Computed values

Formula & Symmetry & Case & Functional & Theoretical band gap [eV] & measured \\
\hline
Be$_{4}$AlC$_{2}$N & P6$_{3}$mc & - & HSE06 & 2.51 & - \\
In$_{2}$AlTe$_{3}$ & C2/m & - & HSE06 & 1.47 & - \\
RhZn3As3 & Pca21 & - & r²SCAN+rVV10 & 0.00 & - \\
Ba$_{6}$Si$_{2}$OS & P2$_{1}$/c & - & HSE06 & 1.13 & - \\
TlFeTe2 & P21/c & - & HSE06 & 1.32 & TlFeTe2 (phase not stated): band gap 0.42 eV (electrical conductivity vs temperature) \\
Li$_{7}$Mn$_{9}$Rh$_{7}$O$_{32}$ & R3m & - & HSE06 & 2.38 & - \\
Hf$_{2}$Mn$_{3}$Fe & R$\bar{3}$m & - & r2SCAN & 0.00 & - \\
YBiSnO$_{6}$ & Pna2$_{1}$ & - & r²SCAN+rVV10 & 1.71 & - \\
ZnMo$_{2}$O$_{7}$ & P1 & - & r2SCAN & 2.63 & - \\
ScZr$_{2}$SiP$_{2}$S$_{12}$Cl & P$\bar{1}$ & - & HSE06 & 2.70 & - \\
antifluorite Be$_{2}$Si & - & - & r²SCAN+rVV10 & 0.00 & - \\
BaCrS$_{3}$ & P2$_{1}$2$_{1}$2$_{1}$ & - & r2SCAN & 0.51 & - \\
Ta$_{2}$VNi$_{6}$Ga$_{3}$ & Immm & - & r2SCAN & 0.00 & - \\
HfTiSbSe$_{6}$ & C2/m & - & r²SCAN+rVV10 & 0.21 & - \\
BaNiFe$_{10}$TcO$_{19}$ & P6$_{3}$mc & - & r2SCAN & 0.74 & - \\
ZnSnS & I4$_{1}$md & - & r²SCAN+rVV10 & 0.00 & - \\
SrSn$_{2}$Sb$_{2}$As$_{4}$ & P3m1 & - & r2SCAN & 0.00 & - \\
K$_{3}$SrV$_{3}$O$_{3}$H$_{9}$F$_{23}$ & P3 & start: r²SCAN & GW (G0W0 from r²SCAN) & 8.18 & - \\
Sr$_{2}$TiSiO$_{6}$ & Pna2$_{1}$ & non-spin-polarized & r2SCAN & 3.79 & - \\
B$_{3}$P$_{3}$N$_{8}$ & Cc & non-spin-polarized & HSE06 & 5.01 & - \\
SrAuSF & Cmme & - & HSE06 & 1.89 & - \\
CsAg$_{3}$F$_{9}$ & P6/mmm & - & r2SCAN & 0.00 & - \\
sodium azide & R$\bar{3}$m & - & DD-r²SCANH & 7.81 & - \\
Li$_{3}$CaMnN$_{3}$ & R$\bar{3}$ & - & HSE06 & 2.75 & band gap 1.19 eV (powder, diffuse reflectance) \\
KNaBa$_{2}$CrRu$_{2}$TaO$_{12}$ & Cmme & - & r2SCAN & 0.00 & - \\
Ba$_{8}$CeSnIr$_{4}$O$_{24}$ & R$\bar{3}$m & - & HSE06 & 2.06 & - \\
ordered Ge$_{0.5}$Si$_{0.5}$O$_{2}$ & I$\bar{4}$ & - & HSE06 & 6.80 & - \\
LaMg$_{3}$InAs$_{4}$ & P$\bar{4}$2m & - & r²SCAN+rVV10 & 0.95 & - \\
Sc$_{2}$RhIr$_{11}$Sn$_{2}$B$_{2}$ & P4mm & - & HSE06 & 0.00 & - \\
CsLiMgH4 & Cm & - & r2SCAN & 3.70 & - \\
NaTlIn4 & Immm & - & r2SCAN & 0.00 & - \\
Na$_{2}$MgF$_{4}$ & I4/mmm & - & HSE06 & 8.23 & - \\